- HfAlCN (space group P3m1): HSE06 calculated least direct gap 3.10 eV
- rock-salt YN (space group Fm-3m): HSE06 calculated least direct gap 1.54 eV, density 5.87 g/cm³, energy above competing phases -306 meV/atom; vs experimental value: smallest direct gap 1.45 eV (powder, optical absorption edge), density 5.9 g/cm³
- Ca5Co2Sc2O12 (space group C2): r2SCAN+U calculated least direct gap 1.86 eV
- Ag6Cd3Sb4Se9S3 (space group R3): HSE06 calculated least direct gap 1.60 eV, calculated band gap with spin-orbit coupling 1.54 eV
- ZnGa2GeN4 (space group I-4): HSE06 calculated least direct gap 2.87 eV; vs experimental value: ZnGa2GeN4 (alloy, P63mc): band gap 3.02 eV
- Lu3YO6 (space group Ia-3): HSE06 calculated least direct gap 5.53 eV
- rutile MnF2: HSE06 calculated least direct gap 4.87 eV; vs experimental value: band gap 9.0 eV (rutile)
- LaBiAl2O6 (space group R3): HSE06 calculated least direct gap 4.74 eV, calculated band gap with spin-orbit coupling 4.01 eV
- CdInGeAsSeCl2 (space group P-3m1): HSE06 calculated least direct gap 1.73 eV
- Zr3TiO8 (space group I-42m): HSE06 calculated least direct gap 5.22 eV
- RbScS2 (space group P63/mmc): HSE06 calculated least direct gap 3.75 eV
- Ag2CuAsS4 (space group C2): HSE06 calculated least direct gap 1.48 eV, calculated band gap with spin-orbit coupling 1.47 eV, density 4.72 g/cm³, energy above competing phases 10 meV/atom
- LiAlO2 (space group I41/amd): HSE06 calculated least direct gap 8.32 eV
- CsDyCdTe3 (space group Cmcm): HSE06 (remark: 4f levels left out) calculated least direct gap 2.26 eV
- SrLaTiN3 (space group C2/c): HSE06 calculated least direct gap 2.83 eV
- MgNi3O6 (space group Cmmm): HSE06 calculated least direct gap 1.10 eV